Calculated properties

Crystal & Space group & System & Theory & Remark & Result & measured \\
\hline
alpha-gallium germanium telluride & - & free-standing 2D crystal, layer count 1 & PBE+D3(BJ) & - & electron affinity 4.1 eV & - \\
(001)-oriented MgZnO$_{2}$ surface & I4$_{1}$/amd & film thickness 4.3 Å & SevenNet-0 (machine-learned potential) & - & surface energy 0.7 J/m² & - \\
(100)-oriented SnSiO$_{4}$ surface & P$\bar{4}$2$_{1}$m & film thickness 6.8 Å & LAK & doubtful: it includes the strain energy of another functional's geometry & surface energy 1.0 J/m² & - \\
InVP2I2 & P-6m2 & Se substituting for I, 1 in 8 & MACE-MPA-0 (machine-learned potential) & doubtful: it includes the strain energy of another functional's geometry & substitution energy 0.0 eV & - \\
ZnGa2S4 & R-3m & sheet, 1 layer & DFT-LDA & - & electron affinity 4.3 eV & - \\
rucklidgeite (PbBi$_{2}$Te$_{4}$) & R$\bar{3}$m & - & LDA (VWN) & - & theoretical smallest direct gap 0.395 eV & - \\
LaPd$_{2}$Sb$_{2}$ & P4/nmm & strontium incorporated on the lanthanum sublattice (Sr$_{La}$), substitution level 1/6 & DFT (r2SCAN) & - & density of states within about 0.4 eV of the Fermi level 0.368 states/eV per atom & - \\
ZnInAlO$_{4}$ & R3m & neutral indium-on-aluminum antisite defect (In$_{Al}$), pure-element reservoirs, 49-atom supercell & DFT (PBE) & - & defect formation energy 3.8 eV & - \\
Mg$_{2}$CdZnS$_{3}$O & Pm & - & DFT-LDA & - & hole mass (harmonic mean over directions) 0.589 m_e; energy of mixing from Mg2CdZnO4 and Mg2CdZnS4 in the Pm structure 31.97 meV/atom & - \\
Fe$_{2}$Co$_{2}$PtNi & P4/mmm & - & DFT (PBE) & - & theoretical band gap 0.0 eV & - \\
PtAu & P4/mmm & - & PET-OMAD-S (machine-learned potential) & - & volume 16 Å³ per atom & - \\
Ga$_{3}$Se$_{2}$S & - & free-standing 2D crystal & DFT (PBEsol) & - & ionization potential 6.0 eV & - \\
BaSr$_{2}$Sn$_{3}$O$_{9}$ & P$\bar{3}$m1 & - & MACE-MPA-0 (machine-learned potential) & doubtful: the cell and its end members may not have kept one structure & energy of mixing from BaSnO3 and SrSnO3 in the Pm-3m structure 0.791 meV/atom & - \\
rock-salt hafnium mononitride & - & sulfur incorporated on the nitrogen sublattice (S$_{N}$), substitution level 1/16 & DFT (PBEsol) & - & substitution energy 3.0 eV & - \\
TiPtSi2 & Pm & neutral Si-on-Pt antisite (next to 6 Si and 4 Ti), 32-atom cell & DFT (PBEsol) & - & mean outward shift of the defect site's first shell of neighbours 0.004 Å; largest shift of a host atom 0.253 Å & - \\
CsRbSnCl$_{6}$ & F$\bar{4}$3m & - & DFT (PBE) & - & mean electron mass 0.63 electron masses & - \\
tungsten sulfoselenide (WSeS) & P$\bar{3}$m1 & neutral tungsten vacancy (V$_{W}$) (next to 6 S), 36-site supercell & r2SCAN+D3(BJ) & - & mean outward shift of the defect site's first shell of neighbours 0.040 Å; largest shift of a host atom 0.319 Å & - \\
molybdenum tetraboride (MoB$_{4}$) & Immm & - & DFT (PBE) & - & density of states within about 0.4 eV of the Fermi level 0.103 states/eV per atom & - \\
TaNbN2 & P-6m2 & - & DFT (PBEsol) & - & lattice constant a 2.928 Å; lattice constant c 5.729 Å; density 11.78 g/cm³; mean distance to the nearest neighbour 2.213 Å; shortest distance between two atoms 2.211 Å & - \\
(110)-oriented rutile iridium dioxide surface & - & film thickness 6.4 Å & DFT (r2SCAN) & - & density of states within about 0.2 eV of the Fermi level 0.572 states/eV per atom & - \\
Ti$_{6}$AgAu & Fm$\bar{3}$m & - & DFT (PBEsol) & - & density of states within about 0.4 eV of the Fermi level 1.586 states/eV per atom; largest spin moment on one atom 0.001 μB & - \\
(010)-oriented Ti$_{2}$HfCN$_{2}$ surface & Imm2 & film thickness 4.3 Å & DFT (PBE) & doubtful & density of states within about 0.2 eV of the Fermi level 0.476 states/eV per atom & - \\
cubic perovskite strontium stannate & - & nickel incorporated on the tin sublattice (Ni$_{Sn}$), substitution level 1/8 & DFT (PBE) & - & lattice constant a 4.074 Å; mean distance from the doped site to its 6 nearest neighbours 1.948 Å; change in volume per atom -2.458 % & - \\
corundum-type gallia & - & - & DFT (PBEsol) & - & static permittivity 15 & Ga2O3 (alpha, corundum, R-3c): static permittivity 12.14 (film, in the basal plane, 300 K, infrared ellipsometry with LST relation) \\
BiSbTe$_{3}$ & C2/m & - & PBEsol+D3 & doubtful: the gap is so narrow that the bands may be crossed or inverted & theoretical smallest direct gap 0.093 eV & - \\
PZT 50/50 (Pb$_{2}$ZrTiO$_{6}$) & P4mm & nitrogen incorporated on the oxygen sublattice (N$_{O}$) (next to 1 Ti and 1 Zr), 16.7% N substitution & DFT (PBEsol) & - & lattice constant a 3.894 Å; lattice constant c 8.947 Å; mean distance from the doped site to its 2 nearest neighbours 2.235 Å; change in volume per atom 1.082 % & - \\
(110)-oriented CoAl$_{6}$ surface & Immm & film thickness 11.3 Å & DFT-LDA & - & theoretical band gap 0.0 eV & - \\
selenium monosulfide (SeS) & P4/mmm & (001) surface, film thickness 8.2 Å & vdW-DF2 & - & theoretical band gap 0.0 eV & - \\
(100)-oriented SrCaTi$_{2}$O$_{6}$ surface & I$\bar{4}$2m & film thickness 8.1 Å & DFT (PBEsol) & - & mean distance to the nearest neighbour 1.980 Å; distance between the film's outermost nuclei 7.316 Å; shortest distance between two atoms 1.759 Å & - \\
(10$\bar{1}$0)-oriented CrFe$_{2}$ surface & P$\bar{3}$m1 & film thickness 13.7 Å & MEAM (force field) & - & surface energy 2.5 J/m² & - \\
(11$\bar{2}$0)-oriented LaY$_{4}$N$_{5}$ surface & R$\bar{3}$m & film thickness 3.5 Å & r2SCAN+rVV10 & - & surface energy 1.7 J/m² & - \\
LiAg$_{2}$ & P2/m & - & optB86b-vdW & - & density of states within about 0.2 eV of the Fermi level 0.251 states/eV per atom & - \\